Computed values

As measured, MgTe (P63mc) has a volume of 32.42 Å³/atom (diffraction). With r²SCAN+D3(BJ)-ATM, we obtain for NaCl-type magnesium telluride (initial structure: P3221) an atomic volume of 25.9 A^3/atom.
Experiment gives P2O3 (P21/m) a volume of 16.60 Å³/atom (diffraction). Calculations on P2O3 (space group Fd-3m) with rev-vdW-DF2 yield an atomic volume of 16.6 A^3/atom.
When unstrained RuAl (Pm-3m) is measured, the volume is 13.39 Å³/atom (diffraction). Calculations on B2 RuAl (space group Pm-3m) (-0.5% biaxial strain in the (111) plane) with PBEsol yield an atomic volume of 13.1 A^3/atom.
As measured, unstrained TlLa3 (Pm-3m) has a volume of 33.75 Å³/atom (diffraction). With r²SCAN, we obtain for cubic TlLa3 (space group Pm-3m) (-1.2% biaxial strain parallel to (001)) an atomic volume of 32.2 A^3/atom.
With PBEsol, we obtain for orthorhombic ordered Sn0.25Ge0.75O2 (space group Cmmm) (-2.4% uniaxial deformation along [010]) an atomic volume of 9.9 A^3/atom.
With MACE-MPA-0 (machine-learned potential), we obtain for CuPt-type In0.5Ga0.5P (+3% biaxial strain parallel to (0001)) an atomic volume of 24.9 A^3/atom.
With GFN1-xTB (tight binding), we obtain for rhombohedral Ge2C3 (space group R3m) an atomic volume of 11.4 A^3/atom.
Measurements on Ti (P63/mmc) find a volume of 17.66 Å³/atom (diffraction). With PBEsol, we obtain for α-Ti (space group P63/mmc) an atomic volume of 16.7 A^3/atom.